Computed values

tetragonal GaTiLa2O6 (P4/mmm, No. 123); HSE06; largest on-site spin moment: 0.505 μ_B
cubic manganese gallate (Fd-3m, No. 227); PBEsol+U; largest on-site spin moment: 4.659 μ_B; vs observed: ordered moment = 3.6 μB (spinel, for Mn, Mn2+ on tetrahedral A sites, neutron diffraction)
Gd2Rh12Sb7 (P-3); PBE+U; largest on-site spin moment: 6.910 μ_B
MnBi2Se4 (R-3m); optB88-vdW; largest on-site spin moment: 4.422 μ_B; vs observed: MnBi2Se4 (C2/m): ordered moment = 3.45 μB (single crystal, for Mn, 4.2 K, single-crystal neutron diffraction)
MnZrO3 (R3c); PBE+U; largest on-site spin moment: 4.638 μ_B
Ag2Co2TeO6 (C2/m); r2SCAN; largest on-site spin moment: 2.680 μ_B
monoclinic TiNiNa2O4 (P2/m, No. 10), (100) biaxial strain, ε = -0.75%; RPBE+U; largest on-site spin moment: 1.794 μ_B
orthorhombic FeMg3F8 (Cmmm, No. 65), +5.4% shear, axes [010] and [100]; HSE06; largest on-site spin moment: 3.741 μ_B